Calculated properties

NiGeSb [Pbca, #61]
functional: r2SCAN+rVV10
mean atomic volume: 18 Å³/atom

Cu2SnBr6 [R-3, #148]
functional: r2SCAN+rVV10
mean atomic volume: 27 Å³/atom

CaZnSnS4 [Fdd2, #43]
functional: DFT (r2SCAN)
mean atomic volume: 23 Å³/atom

tristrontium aluminate (Sr3Al2O6) [I4/mmm, #139]
functional: DFT (r2SCAN)
mean atomic volume: 13 Å³/atom

Ru5Rh [Cm, #8]
functional: DFT (PBEsol)
mean atomic volume: 13 Å³/atom

La3Ir2 [R-3, #148]
functional: DFT (r2SCAN)
mean atomic volume: 27 Å³/atom

LiGdCu2As2 [P-3m1, #164]
functional: DFT (r2SCAN)
mean atomic volume: 17 Å³/atom

HfWSi [P-62m, #189]
functional: DFT (r2SCAN)
mean atomic volume: 16 Å³/atom

CuAsTe [Pnma, #62]
functional: DFT (r2SCAN)
mean atomic volume: 25 Å³/atom

MnSc16Ge15O56 [R-3m, #166]
functional: DFT (r2SCAN)
mean atomic volume: 10 Å³/atom

CuPdAsSe2 [Cmc2_1, #36]
functional: r2SCANh
mean atomic volume: 19 Å³/atom

LaRuSi3 [I4mm, #107]
functional: DFT (r2SCAN)
mean atomic volume: 18 Å³/atom

Pm2Ga2Se [R-3m, #166]
functional: HSE06+D3
mean atomic volume: 22 Å³/atom

Sc3AsTe2 [C2/m]
functional: DFT (PBEsol)
mean atomic volume: 23 Å³/atom

Ca5Ta4O15 [P-3c1, #165]
functional: DFT (r2SCAN)
mean atomic volume: 12 Å³/atom

Sn4GeTe4Se [R3m]
functional: DFT (r2SCAN)
mean atomic volume: 31 Å³/atom

CaZnTi2O6 [R3, #146]
functional: DFT (r2SCAN)
mean atomic volume: 11 Å³/atom

Y6In2O [Fm-3m]
functional: DFT (r2SCAN)
mean atomic volume: 25 Å³/atom

hexagonal gallium telluride
functional: rev-vdW-DF2
mean atomic volume: 31 Å³/atom
experiment: GaTe (C2/m): volume 29.94 Å³/atom (diffraction)

Ba2ZnF6 [I4/mmm, #139]
functional: hybrid DFT (HSE06)
mean atomic volume: 15 Å³/atom

alpha-germanium telluride
functional: vdW-DF3-opt2
mean atomic volume: 27 Å³/atom
experiment: GeTe (Fm-3m): volume 27.16 Å³/atom (diffraction)

FeAl5 [I4/mcm]
functional: DFT (r2SCAN)
mean atomic volume: 16 Å³/atom

Cs2NaInBr6 [Fm-3m, #225]
functional: r2SCAN+rVV10
mean atomic volume: 34 Å³/atom

Ti3MoB4 [Pm, #6]
functional: DFT (r2SCAN)
mean atomic volume: 10 Å³/atom